[MS-B86bl] Ag, biaxial ε_∥ = -1.5%, (110) plane: volume per atom = 16.9 A^3/atom [experiment: unstrained Ag (Fm-3m): volume 17.06 Å³/atom (diffraction)]
[LDA] ScZrBi (I4/mmm), -3% biaxial strain in the (110) plane: density of states within about 0.2 eV of the Fermi energy = 1.060 states/eV per atom
[HLE17] trigonal MgMn2O8 (P-3m1, no. 164) (remark: doubtful): reciprocal of the direction-averaged inverse hole effective mass = 4.096 m₀
[r2SCAN] GaAl3N2P2 (P3m1), +0.75% biaxial strain in the (11-20) plane: unit-cell parameter a = 3.517 Å, lattice constant c = 11.62 Å, crystal density = 3.231 g/cm^3, average nearest-neighbour interatomic distance = 2.068 Å, minimum distance from Al to its nearest neighbors = 1.901 Å, distance from aluminum to the furthest atom in its first coordination sphere = 2.362 Å
[revTPSS] L12 Pt3Sn (Pm-3m), +1% uniaxial strain along [111]: volume per atom = 16.1 A^3/atom [experiment: unstrained Pt3Sn (Pm-3m): volume 16.00 Å³/atom (diffraction)]
[LDA] alpha-Sc: theoretical band gap = 0.00 eV [experiment: band gap 0 eV (a metal, no gap)]
[PET-OMAD-S (machine-learned potential)] monoclinic Hf4CN3 (C2/c, no. 15), shear strain of +1.5% between the [010] and [100] directions: strain energy E_s = 1.400 meV/atom, shearing stress (τ) = 2.538 GPa
[PBEsol+SOC] CrCu2Pd (Fm-3m) (remark: not the ground state): magnetization M = 0.99 μ_B/atom
[r2SCAN] Tl2RhF6 (Fm-3m): density of states within about 0.2 eV of the Fermi energy = 0.721 states/eV per atom, electron spin polarization in an energy window around E_F = -98.92 %, largest single-site spin moment (m_max) = 0.526 μB
[mBEEF] rhombohedral Hf2FeN (R-3m, no. 166) (remark: doubtful: it includes the strain energy of another functional's geometry): formation energy per atom = -0.86 eV atom⁻¹
[r2SCAN] hexagonal MnFe (P6mm, no. 183): theoretical band gap = 0.00 eV
[rev-vdW-DF2] PdAu2F5 (C2/m), +1% uniaxial strain along [100] (remark: doubtful): density of states within about 0.2 eV of the Fermi energy = 0.408 states/eV per atom
[HSE12] δ-Al3Ni2, shear strain of +0.75% between the [1-100] and [0001] directions: theoretical band gap = 0.00 eV
[PET-OMat-S+D3(BJ) (machine-learned potential)] orthorhombic SbNS2Cl6 (Immm, no. 71), P = 6 GPa: volume per atom = 20.6 A^3/atom [experiment: SbNS2Cl6 (Immm) at ambient pressure: volume 26.22 Å³/atom (diffraction)]
[MACE-MPA-0 (machine-learned potential)] tetragonal NbNi (P4/mmm, no. 123): volume per atom = 14.4 A^3/atom
[HSE06] Y2InGa2N5 (I4mm), on the lattice of Sc2InGa2N5: theoretical band gap = 1.29 eV
[MS-PBEl] AlB2-type ZrB2 (P6/mmm), -1% uniaxial strain along [0001]: theoretical band gap = 0.00 eV
[LDA] LiNbRuPb (F-43m): stiffness matrix element C44 = 71.24 GPa, isotropic Poisson ratio (VRH) = 0.343, longitudinal wave velocity of the polycrystalline aggregate = 4.728 km s⁻¹, polycrystalline shear wave velocity = 2.313 km s⁻¹, θ_D from the mean sound velocity = 309.6 K
[r2SCAN] orthorhombic NiAgCu12Ge2 (Imm2, no. 44), biaxial ε_∥ = -3.6%, (001) plane: volume per atom = 11.8 A^3/atom
[rev-vdW-DF2] trigonal Cs2PtF6 (P-3m1, no. 164): formation energy per atom = -2.25 eV atom⁻¹
[PBEsol] 9R perovskite BaSiO3, biaxial ε_∥ = -0.75%, (0001) plane: reciprocal of the direction-averaged inverse hole effective mass = 1.897 m₀, strain energy E_s = 1.754 meV/atom, mean in-plane normal stress in the tension-positive convention = -2.810 GPa
[vdW-DF3-opt1] cubic Kr (Fm-3m, no. 225): B_0 = 5 GPa [experiment: Kr (solid, Fm-3m): bulk modulus 3.34 GPa (4 K, piston-cylinder compression)]
[HSE06] tetragonal NbAlN (P4/nmm, no. 129): density of states within about 0.2 eV of the Fermi energy = 0.297 states/eV per atom
[PET-OMat-S (machine-learned potential)] monoclinic CdZn2HgSe3Te (Cm, no. 8), Cm chemical order, 50% hetero-pairs: energy difference ΔE with respect to the Cm arrangement having 67% dissimilar-atom pairs = 6.750 meV/atom